DFT results

- SnBrI in Pnma, +1% biaxial strain in the (001) plane: DD-PBE0 calculated lowest direct bandgap 3.215 eV
- YTiTaO6 in P42nm: r²SCAN hole conductivity effective mass (directional harmonic mean) 2.521 mₑ
- orthorhombic SiS2, uniaxial strain ε = +1% along [001]: HSE06+D3 a-axis lattice constant 5.573 Å, unit-cell parameter c 5.590 Å, density 1.938 g/cc, mean distance to the closest neighbouring atom 2.130 Å, shortest S–X distance (X in the first shell) 2.130 Å, maximum first-shell bond length around sulfur 2.130 Å [measured: SiS2 (Ibam): a = 5.564 Å (structure determination, on the paper's own axes); unstrained SiS2 (orthorhombic, Ibam): density 2.02 g/cm³]
- CuMo8 in I4/mmm: GGA-PBEsol V/N 15.0 Å³ per atom
- TiSe2 in Pbcn: HSE calculated lowest direct bandgap 0.662 eV [measured: TiSe2 (P-3c1): band gap 0.09 eV (film, 3 layers, 10 K, ARPES)]
- wurtzite-stannite Ag2HgSnSe4, +2% uniaxial deformation along [001], cell otherwise fixed: SOGGA ΔE vs. the undeformed cell 2.845 meV/atom, uniaxial normal stress (compression negative) 1.711 GPa
- HfTi2PdNi3P4 in Pm, at 2 GPa: r²SCAN maximum first-shell bond length around nickel 2.876 Å, relative volume change -1.147 %
- Pd9AlSn2 in P4/mmm: MACE-MPA-0 (machine-learned potential) lowest optical phonon frequency at Γ (imaginary shown as negative) 63.92 cm^-1
- InAl3N3Sb in Cm: GGA-PBEsol E_form -0.63 eV atom⁻¹
- ZnGa2HfO6 in P-6m2: r2SCAN+rVV10 density of states within about 0.2 eV of the Fermi energy 0.104 states/eV per atom
- Ni2SbPO8 in Imm2: mBEEF calculated VBM–CBM gap 0.00 eV
- CaPb4Se5 in I4/m: PET-OMat-S (machine-learned potential) (remark: without LO-TO splitting) maximum zone-center phonon frequency (no LO-TO splitting) 163 cm^-1
- V3ZrS8 in R-3m: mTASK net magnetization 0.25 μB/atom
- SrFe2Se6 in P-31m, under 0.5 GPa: PBEsol+SOC (remark: doubtful: the cell's symmetry or starting geometry may have kept it from a lower structure) net magnetization 0.18 μB/atom
- Fe3Pt12Al in P4/mmm, (001) in-plane biaxial strain of +2.25%, no out-of-plane cell relaxation: HSE (remark: doubtful) ΔE vs. the undeformed cell 23.25 meV/atom, average of the two in-plane principal stresses (tension taken as positive) 10.66 GPa
- C3S8 in P-1, under 1.5 GPa: r2SCAN+D3(BJ) V/N 18.8 Å³ per atom [measured: C3S8 (P-1) at ambient pressure: volume 20.98 Å³/atom (diffraction)]
- YCuF6 in R-3: SevenNet-l3i5 (machine-learned potential) C44 29.79 GPa, Hill-averaged Poisson ratio -0.040, longitudinal sound speed in the polycrystalline material 3.227 km s⁻¹, v_t (polycrystal) 2.325 km s⁻¹, Debye characteristic temperature from elastic data 300.2 K
- Li2SnO3 in Cmc21: HSE calculated lowest direct bandgap 3.764 eV
- Sc8BiSbTe6 in Fmm2, +2% uniaxial deformation along [010], cell otherwise fixed: r²SCAN mean distance to the closest neighbouring atom 2.960 Å, shortest Bi–X distance (X in the first shell) 2.988 Å, maximum first-shell bond length around bismuth 2.995 Å
- C3I3N3 in R-3c, under 1.5 GPa: DFT-LDA V/N 17.9 Å³ per atom
- Ag2Zn3In3 in R32: HSE (remark: without LO-TO splitting) maximum zone-center phonon frequency (no LO-TO splitting) 220 cm^-1
- PdCo3Ni3 in R3m: r²SCAN density of states within about 0.2 eV of the Fermi energy 1.002 states/eV per atom, spin polarisation of the electronic states near the Fermi level -71.19 %, largest atomic spin magnetic moment 2.041 μ_B
- ZrHf4Co in P4/mmm: GGA-PBEsol density of states within about 0.2 eV of the Fermi energy 1.052 states/eV per atom
- ZrHfSi in I4/mmm, on the lattice of ZrTiSi: r²SCAN incompressibility 184 GPa